quartz-type GeO2, +3% equibiaxial strain in (0001)
functional: r2SCAN
remark: without LO-TO splitting
highest-frequency Γ mode without LO–TO splitting: 950 1/cm
measured: unstrained GeO2 (P3121): highest zone-centre phonon = 960 cm⁻¹ (Raman)

PtGeSi [P4/nmm, #129]
functional: SevenNet-0 (machine-learned potential)
remark: without LO-TO splitting
highest-frequency Γ mode without LO–TO splitting: 312 1/cm

Pb2ZnSnTe4 [P4mm, #99]
functional: PBEsol
remark: without LO-TO splitting
highest-frequency Γ mode without LO–TO splitting: 136 1/cm

Ag2O3 [Fdd2, #43]
functional: PBEsol
remark: without LO-TO splitting
highest-frequency Γ mode without LO–TO splitting: 577 1/cm

AuYTe2 [R3m, #160], same cell size and shape as AgYTe2
functional: rVV10
remark: without LO-TO splitting
highest-frequency Γ mode without LO–TO splitting: 208 1/cm

Ag2HgCl2Br2 [C2, #5]
functional: GFN1-xTB (tight binding)
remark: doubtful: it relaxed to a cell whose proportions differ from the given one's by over 8%; without LO-TO splitting
highest-frequency Γ mode without LO–TO splitting: 220 1/cm

SrRuO3 [I4/mcm, #140], -1% [001] uniaxial strain
functional: MACE-MPA-0 (machine-learned potential)
remark: without LO-TO splitting
highest-frequency Γ mode without LO–TO splitting: 611 1/cm

TiAlO3 [R-3, #148], same cell size and shape as TiRuO3
functional: PBEsol
remark: without LO-TO splitting
highest-frequency Γ mode without LO–TO splitting: 624 1/cm